Simulation summary

rev-vdW-DF2 predicts that ZrPt2Se6 (P-3m1) has a N(E) within ~0.2 eV of EF of 0.133 states/eV per atom. rev-vdW-DF2 gives WTaSe2Te2 (P-6m2, no. 187) (uniaxial strain ε = -1% along [1-100]) a N(E) within ~0.2 eV of EF of 0.561 states/eV per atom, a strain energy per atom of 1.048 meV atom⁻¹ and a tension-positive uniaxial stress of -1.346 GPa. GGA-PBEsol predicts that Zn2AuPd4Zr (R-3m, no. 166) (pressurized to 5 GPa) has a N(E) within ~0.2 eV of EF of 0.553 states/eV per atom. r2SCAN+SOC gives Mo2P3F3 (Cmmm) a N(E) within ~0.2 eV of EF of 0.391 states/eV per atom. LAK predicts that MoTiN2 (P-6m2, no. 187) (+1.6% (0001) biaxial strain, out-of-plane dimension fixed) has a N(E) within ~0.2 eV of EF of 0.275 states/eV per atom and a mean Fermi speed of 2.076 10⁵ m/s. GFN1-xTB (tight binding) predicts that anti-CdI2-type Ti2O (P-3m1, no. 164) (-4.5% (0001) biaxial strain) has a N(E) within ~0.2 eV of EF of 2.074 states/eV per atom, a mean Fermi speed of 0.749 10⁵ m/s, a strain energy per atom of 49.28 meV atom⁻¹ and a mean in-plane normal stress in the tension-positive convention of -14.70 GPa. GGA-PBEsol gives MoNbN2 (P-6m2) a N(E) within ~0.2 eV of EF of 0.454 states/eV per atom and a mean Fermi speed of 3.886 10⁵ m/s. r²SCAN gives NiCoSi4 (P4/mmm, no. 123) a N(E) within ~0.2 eV of EF of 0.173 states/eV per atom. GGA-PBEsol predicts that NbZrY2 (Pmm2, no. 25) has a N(E) within ~0.2 eV of EF of 1.200 states/eV per atom and a mean Fermi speed of 2.482 10⁵ m/s. LDA (VWN) predicts that NiCoSi (F-43m, no. 216) (keeping the PtNiSi lattice) has a N(E) within ~0.2 eV of EF of 1.837 states/eV per atom, a mean Fermi speed of 1.729 10⁵ m/s, a spin polarization P close to the Fermi level of -68.30 % and a largest single-site spin moment (m_max) of 1.348 Bohr magnetons. PBE+D3(BJ) gives ReHfS2Se2 (P3m1, no. 156) (keeping the MoReS2Se2 lattice) a N(E) within ~0.2 eV of EF of 0.831 states/eV per atom. GGA-PBE gives Cu3MgO4 (P-43m, no. 215) (pressurized to 4 GPa) (remark: doubtful) a N(E) within ~0.2 eV of EF of 0.813 states/eV per atom and a spin polarization P close to the Fermi level of -38.55 %. revPBE gives delta-TaN (Fm-3m, no. 225) (remark: doubtful) a N(E) within ~0.2 eV of EF of 0.388 states/eV per atom. GGA-PBEsol predicts that Al2CoLa (Cmmm, no. 65) (+2% (001) biaxial strain) has a N(E) within ~0.2 eV of EF of 0.948 states/eV per atom, a strain energy per atom of 4.859 meV atom⁻¹ and a mean in-plane normal stress in the tension-positive convention of 1.521 GPa. GGA-PBE predicts that Cu4AgIr (Pm, no. 6) has a N(E) within ~0.2 eV of EF of 0.550 states/eV per atom. PBEsol+D3 predicts that LaHgTe2 (R-3m, no. 166) has a N(E) within ~0.2 eV of EF of 0.665 states/eV per atom and a mean Fermi speed of 3.325 10⁵ m/s. GGA-PBE gives HfZr2CN2 (I4mm) (+2.4% biaxial strain in the (001) plane, other dimensions held) a N(E) within ~0.2 eV of EF of 0.287 states/eV per atom, a strain energy per atom of 25.49 meV atom⁻¹ and a mean in-plane normal stress in the tension-positive convention of 12.98 GPa. r2SCAN+rVV10 gives CdI2-type TiTe2 (-2.4% (0001) biaxial strain) a N(E) within ~0.2 eV of EF of 0.424 states/eV per atom, a mean Fermi speed of 4.349 10⁵ m/s, a strain energy per atom of 8.979 meV atom⁻¹ and a mean in-plane normal stress in the tension-positive convention of -2.228 GPa. r²SCAN predicts that Li2AgSb (Fm-3m, no. 225) has a N(E) within ~0.2 eV of EF of 0.258 states/eV per atom and a mean Fermi speed of 5.914 10⁵ m/s. TPSS gives PtPdP (P-62m, no. 189) a N(E) within ~0.2 eV of EF of 0.604 states/eV per atom. GGA-PBEsol gives B2 IrAl (Pm-3m) (at 6 GPa) a N(E) within ~0.2 eV of EF of 0.248 states/eV per atom and a mean Fermi speed of 4.835 10⁵ m/s. GGA-PBEsol gives PbCdCa3Li3 (R-3m, no. 166) a N(E) within ~0.2 eV of EF of 0.769 states/eV per atom. PW91 predicts that Na2ZnMnO4 (P-6m2) has a N(E) within ~0.2 eV of EF of 0.540 states/eV per atom. GGA-PBE predicts that Ag3Co (Pmmm, no. 47) has a N(E) within ~0.2 eV of EF of 0.963 states/eV per atom, a spin polarization P close to the Fermi level of -69.88 % and a largest single-site spin moment (m_max) of 1.691 Bohr magnetons. SCAN gives ordered Zr0.8Ti0.2N (R-3m, no. 166) (+1% (0001) biaxial strain) a N(E) within ~0.2 eV of EF of 0.339 states/eV per atom. r²SCAN gives ordered W0.625Mo0.375 (P2, no. 3) (pressurized to 16 GPa) a N(E) within ~0.2 eV of EF of 0.447 states/eV per atom. GGA-PBE predicts that Mo3SiC4 (P-43m, no. 215) (keeping the Sn3SiC4 lattice) has a N(E) within ~0.2 eV of EF of 0.782 states/eV per atom. r²SCAN predicts that MoTi (Pm-3m, no. 221) has a N(E) within ~0.2 eV of EF of 1.718 states/eV per atom, a mean Fermi speed of 4.267 10⁵ m/s and a total-energy difference E − E_Cmmm of 65.13 meV atom⁻¹. GFN1-xTB (tight binding) gives PbSi3C2Ge2 (Cm) (+0.5% biaxial strain in the (001) plane) a N(E) within ~0.2 eV of EF of 0.193 states/eV per atom. Experiment gives FeBiO3 (R3c) an ordered moment of 3.9 μB (for Fe, give or take 0.2, including the spin that spreads onto neighbouring oxygen, at 5 K, by inelastic neutron scattering, on a single crystal). RPBE gives FeBiO3 (R3m, no. 160) a N(E) within ~0.2 eV of EF of 0.551 states/eV per atom, a spin polarization P close to the Fermi level of -60.00 % and a largest single-site spin moment (m_max) of 2.860 Bohr magnetons. GGA-PBE gives CoSi2 (P6/mmm) a N(E) within ~0.2 eV of EF of 1.012 states/eV per atom, a mean Fermi speed of 3.553 10⁵ m/s and an energy relative to the fluorite phase of 773.6 meV atom⁻¹. GGA-PBEsol predicts that Pb2SbVO6 (Pmm2) (+1% uniaxial strain along [010]) has a N(E) within ~0.2 eV of EF of 0.305 states/eV per atom, a spin polarization P close to the Fermi level of 81.40 %, a largest single-site spin moment (m_max) of 1.139 Bohr magnetons, a strain energy per atom of 0.642 meV atom⁻¹ and a tension-positive uniaxial stress of 1.659 GPa.